First-principles data

DFT-HSE06 run on AuTaBr₆ (R3̄), at 2 GPa (remark: doubtful) finished: directional harmonic mean hole mass ⟨1/mh*⟩⁻¹ = 0.629 m₀
DFT-HSE06 run on TaAsP (P2/c), +1.6% uniaxial strain along [010], other dimensions held finished: calculated energy band gap = 0.00 eV
AM05 run on Mo3Sb (Pm-3n), +2% biaxial strain in the (001) plane finished: D(E) averaged from about 0.2 eV below to about 0.2 eV above EF = 0.726 states/eV per atom
DFT-PBEsol run on CrPt2Al4 (R-3m) finished: atomic volume = 15.1 Å^3/atom
DFT-HSE06 run on CsGeO₆Br (P312), lattice fixed to that of CsGeO₆I finished: calculated energy band gap = 3.16 eV
DFT-PBEsol run on CoNi₅O₈ (F4̄3m), biaxially strained by +1% in the (111) plane (remark: doubtful) finished: magnetic moment = 0.07 μ_B/atom
DFT-PBEsol run on ScFeAl₂ (Cmcm), ferromagnetically ordered finished: atomic volume = 15.6 Å^3/atom
DFT-r2SCAN run on V4CrRu (P4/mmm), on the lattice of V4WRu finished: D(E) averaged from about 0.2 eV below to about 0.2 eV above EF = 0.678 states/eV per atom
PET-OMAD-S (machine-learned potential) run on scandium(III) selenide (Fddd), biaxially strained by -2% in the (001) plane finished: energy relative to the unstrained structure = 6.102 meV/atom, avg. in-plane stress (+ = tension) = -2.198 GPa
DFT-r2SCAN run on NiCo₆Ag (P4/mmm), at 3 GPa finished: atomic volume = 11.5 Å^3/atom
DFT-r2SCAN run on ZrRuSi (P6̄2m) finished: atomic volume = 15.9 Å^3/atom [experiment: volume = 15.78 Å³/atom (diffraction)]
DFT-r2SCAN run on Lu₃BiO₆ (R3̄) (remark: doubtful) finished: directional harmonic mean hole mass ⟨1/mh*⟩⁻¹ = 2.198 m₀